Calculated properties

Crystal; Symmetry; Case; experimental value; Theory; Volume per atom [Å³ per atom]
FePdB2; I-4m2; -; -; PBEsol; 8.9
HfTi2NbN4; P4mm; -1.5% biaxial strain in the (100) plane; -; PBEsol; 10.0
W2Mo2S3Se5; Cm; +1% biaxial strain in the (100) plane; -; r2SCAN+D3(BJ); 19.8
Si6GeC5; P31m; -1.5% uniaxial strain along [11-20]; -; PBE; 11.8
BaSeO4; F-43m; at 2.5 GPa; BaSeO4 (Pnma) at ambient pressure: volume 15.65 Å³/atom (diffraction); PET-OMat-S (machine-learned potential); 18.2
InAlNSb; P3m1; -; -; PBE+D3(BJ); 21.7
SnPb5Si2; P3m1; at 3 GPa; -; PBE; 33.6
HfSnS4; P-4m2; -; -; PBEsol; 20.8
HfSe2; P42/mnm; -; -; PET-OMat-S+D3(BJ) (machine-learned potential); 25.5
TbYAl4; P6/mmm; +1.2% biaxial strain in the (11-20) plane; -; MACE-MPA-0 (machine-learned potential); 21.3
Li4RuIrO6; C2; +0.8% biaxial strain in the (010) plane; -; PBE; 9.3
AlTiTaO6; P42nm; -; -; MACE-MPA-0+D3(BJ) (machine-learned potential); 10.4
YSc2InN4; I-4m2; -1.6% uniaxial strain along [110]; -; PBEsol; 12.3
WMoS2Se2; P3m1; at 1 GPa; -; PBE+D3(BJ); 18.2
CsK2ScV2O8; P-3m1; -2% uniaxial strain along [11-20]; -; PET-OMat-S+D3(BJ) (machine-learned potential); 16.1
Sc2Hf3C4N; R3m; -; -; PBEsol; 12.1
HfWO4; P4/mmm; -; -; PET-OMat-S (machine-learned potential); 10.8
KLaZrTiO6; I-4; +1.5% biaxial strain in the (001) plane; -; PBEsol; 12.9
Co3PtSi4; R3; -; -; MACE-MPA-0 (machine-learned potential); 11.7
CdH2; Fm-3m; -; -; PET-OMAD-S (machine-learned potential); 10.2
moissanite-6H (SiC); -; started as P63mc; volume 10.36 Å³/atom (6-layer polytype, diffraction); non-SCC DFTB (tight binding); 10.5
HfZrVN3; P-3m1; P-3m1 order with 33% unlike pairs; -; PBE; 10.9
Ta3Mo; P4/mmm; -1.5% biaxial strain in the (001) plane; -; LDA; 16.4
YSc3Ga3N7; I4mm; -; -; MACE-MPA-0 (machine-learned potential); 11.5
Fe5Co2PdNi2; P4/mmm; -; -; PBE; 12.1
cubic perovskite PbTiO3; -; -; PbTiO3 (P4mm): volume 12.62 Å³/atom (298 K, diffraction); PBEsol; 12.0
Mg2BiSb3O12; Cmm2; -; -; MACE-MPA-0 (machine-learned potential); 12.0
In3Ga; Cmmm; -; -; optB86b-vdW; 24.6
Cs2HgF4; I4/mmm; +3% biaxial strain in the (001) plane; -; MACE-MPA-0+D3(BJ) (machine-learned potential); 23.7
Hf2N2S; P63/mmc; -; -; SevenNet-l3i5 (machine-learned potential); 14.3
MoPtSe4; P-6m2; -; -; rev-vdW-DF2; 20.9
RbZn2BO3Br2; R32; -; -; PBE; 24.4